HfTaNbC3 [I4mm, no. 107] / PET-OMAD-S (machine-learned potential) / elastic constant C44: 121.5 GPa / Poisson's ratio (Hill average): 0.252 / longitudinal speed of sound in a polycrystal: 6.366 km/s / transverse speed of sound in a polycrystal: 3.665 km/s / elastic Debye temperature: 539.2 K
Nb2VCN2 [I4mm, no. 107] / PET-OMAD-S (machine-learned potential) / elastic constant C44: 116.9 GPa / Poisson's ratio (Hill average): 0.273 / longitudinal speed of sound in a polycrystal: 8.029 km/s / transverse speed of sound in a polycrystal: 4.485 km/s / elastic Debye temperature: 687.2 K
Al3NP2 [P3m1] / PET-OMAD-S (machine-learned potential) / elastic constant C44: 40.69 GPa / Poisson's ratio (Hill average): 0.307 / Vickers hardness (empirical estimate): 6.629 GPa / longitudinal speed of sound in a polycrystal: 7.817 km/s / transverse speed of sound in a polycrystal: 4.124 km/s / elastic Debye temperature: 535.7 K
Ti4CN3 [P4/mmm, no. 123] / PET-OMAD-S (machine-learned potential) / elastic constant C44: 145.4 GPa / Poisson's ratio (Hill average): 0.234 / longitudinal speed of sound in a polycrystal: 9.644 km/s / transverse speed of sound in a polycrystal: 5.683 km/s / elastic Debye temperature: 887.8 K
2H-germanium, at 1.5 GPa / PET-OMAD-S (machine-learned potential) / elastic constant C44: 37.37 GPa / Poisson's ratio (Hill average): 0.260 / longitudinal speed of sound in a polycrystal: 4.953 km/s / transverse speed of sound in a polycrystal: 2.822 km/s / elastic Debye temperature: 331.9 K [expt.: Ge (Fd-3m) at ambient pressure: Poisson's ratio 0.278 (close to -s12/s11, cube-axis value), longitudinal speed of sound 5.41 km/s, transverse speed of sound 3.26 km/s; Ge (diamond, Fd-3m) at ambient pressure: Debye temperature 360 K (mean value)]
CsCl-type MgAg / LDA / elastic constant C44: 60.70 GPa / Poisson's ratio (Hill average): 0.326 [expt.: C44 51.7 GPa (beta', single crystal, 77 K)]
rock-salt ZrC [Fm-3m] / PBEsol / elastic constant C44: 154.7 GPa / Poisson's ratio (Hill average): 0.210 / longitudinal speed of sound in a polycrystal: 8.293 km/s / transverse speed of sound in a polycrystal: 5.024 km/s / elastic Debye temperature: 708.3 K [expt.: C44 159.3 GPa (single crystal, 298 K, carbon-deficient, ZrC0.89 to ZrC0.94), Poisson's ratio 0.196, longitudinal speed of sound 8.24 km/s (298 K), Debye temperature 649 K (calorimetric, per gram-atom basis, average or preferred value, low-temperature heat capacity)]
fcc lanthanum / PBEsol / elastic constant C44: 22.30 GPa / longitudinal speed of sound in a polycrystal: 2.711 km/s [expt.: C44 18 GPa (fcc); La (hexagonal, P63/mmc): longitudinal speed of sound 2.77 km/s (293 K)]
white tin (tin) / PET-OMAD-S (machine-learned potential) / elastic constant C44: 17.01 GPa / Poisson's ratio (Hill average): 0.398 [expt.: C44 22 GPa (single crystal, ultrasonic), Poisson's ratio 0.36]
ruthenium aluminide [Pm-3m, no. 221], on the lattice of NiAl / PBEsol / elastic constant C44: 196.9 GPa / Poisson's ratio (Hill average): 0.299 / longitudinal speed of sound in a polycrystal: 7.997 km/s / transverse speed of sound in a polycrystal: 4.280 km/s / elastic Debye temperature: 626.6 K [expt.: unstrained RuAl (Pm-3m): Poisson's ratio 0.28 (polycrystal, experimental column of Table 8)]
zinc(II) oxide [F-43m, no. 216], at 15 GPa / PBEsol / elastic constant C44: 45.06 GPa / Poisson's ratio (Hill average): 0.445 [expt.: ZnO (P63mc) at ambient pressure: Poisson's ratio 0.358 (single crystal)]
TaCoCuAl [P4mm] / MACE-MPA-0 (machine-learned potential) / elastic constant C44: 98.25 GPa / Poisson's ratio (Hill average): 0.308 / longitudinal speed of sound in a polycrystal: 5.291 km/s / transverse speed of sound in a polycrystal: 2.785 km/s / elastic Debye temperature: 390.3 K
Ga2BAs2Sb [I-4m2, no. 119] / PET-OMAD-S (machine-learned potential) / elastic constant C44: 47.91 GPa / Poisson's ratio (Hill average): 0.278 / Vickers hardness (empirical estimate): 5.850 GPa / longitudinal speed of sound in a polycrystal: 4.761 km/s / transverse speed of sound in a polycrystal: 2.640 km/s / elastic Debye temperature: 317.3 K
VNbCB [P3m1, no. 156] / PET-MAD-S 1.6 (machine-learned potential) / elastic constant C44: 206.3 GPa / Poisson's ratio (Hill average): 0.220 / longitudinal speed of sound in a polycrystal: 8.627 km/s / transverse speed of sound in a polycrystal: 5.169 km/s / elastic Debye temperature: 777.2 K
ordered In0.5Al1.5NAs [P-4m2, no. 115] / PBEsol / elastic constant C44: 44.34 GPa / Poisson's ratio (Hill average): 0.304 / Vickers hardness (empirical estimate): 7.478 GPa / longitudinal speed of sound in a polycrystal: 6.106 km/s / transverse speed of sound in a polycrystal: 3.238 km/s / elastic Debye temperature: 423.9 K
TiHfCP [P3m1, no. 156] / PET-MAD-S 1.6 (machine-learned potential) / elastic constant C44: 85.12 GPa / Poisson's ratio (Hill average): 0.280 / longitudinal speed of sound in a polycrystal: 5.910 km/s / transverse speed of sound in a polycrystal: 3.269 km/s / elastic Debye temperature: 451.2 K